DFT results

r²SCAN run on InS (Pnnm, #58), (010) plane strained biaxially by -4.5%, remaining dimensions unchanged (remark: without LO-TO splitting) finished: top zone-centre optical mode = 342 cm-1; vs experiment: unstrained InS (Pnnm): highest zone-centre phonon = 317.6 cm⁻¹ (single crystal, 300 K, Raman scattering)
r²SCAN run on Sc2AlN3 (C2/m), +0.75% shear strain between [010] and [100] (remark: without LO-TO splitting) finished: top zone-centre optical mode = 765 cm-1
LDA run on ZnCd2CaS4 (R3m, #160) (remark: without LO-TO splitting) finished: top zone-centre optical mode = 352 cm-1
r²SCAN run on RbIO3 (R3m, #160), in the CsIO3 lattice (remark: without LO-TO splitting) finished: top zone-centre optical mode = 764 cm-1
GGA-PBEsol run on Ge7S2Se2Te3 (R-3m) (remark: without LO-TO splitting) finished: top zone-centre optical mode = 232 cm-1
r²SCAN run on TiAgCu (I4mm) (remark: without LO-TO splitting) finished: top zone-centre optical mode = 250 cm-1
r²SCAN run on Al2S3 (C2/m, #12) (remark: without LO-TO splitting) finished: top zone-centre optical mode = 480 cm-1
r²SCAN run on AlInScN3 (P3m1, #156), under 2 GPa (remark: without LO-TO splitting) finished: top zone-centre optical mode = 690 cm-1
rVV10 run on GeSb2Te4 (R3m, #160) (remark: without LO-TO splitting) finished: top zone-centre optical mode = 171 cm-1; vs experiment: GeSb2Te4 (alloy, R-3m): highest zone-centre phonon = 172.5 cm⁻¹ (film, Raman scattering at 633 nm)
PET-MAD-S 1.6 (machine-learned potential) run on InGa2BAs4 (R3m), -2.4% biaxial strain in the (0001) plane (remark: without LO-TO splitting) finished: top zone-centre optical mode = 623 cm-1
HSE06+D3 run on YLiCl4 (C2/m, #12), +2% [010] uniaxial strain, lateral dimensions fixed (remark: without LO-TO splitting) finished: top zone-centre optical mode = 306 cm-1
PET-OMat-S (machine-learned potential) run on Ir2Ta (Cmcm, #63) (remark: without LO-TO splitting) finished: top zone-centre optical mode = 155 cm-1
r²SCAN run on Zn3Mg2STe4 (R3m, #160) (remark: without LO-TO splitting) finished: top zone-centre optical mode = 316 cm-1
GGA-PBEsol run on LuCaNaH6 (P-6, #174), (0001)-plane biaxial strain: -0.5% (remark: without LO-TO splitting) finished: top zone-centre optical mode = 1222 cm-1
GGA-PBEsol run on Sr6AgN (C2/m) (remark: without LO-TO splitting) finished: top zone-centre optical mode = 259 cm-1
PET-OMat-S (machine-learned potential) run on SnAlY (P-6m2, #187) (remark: without LO-TO splitting) finished: top zone-centre optical mode = 305 cm-1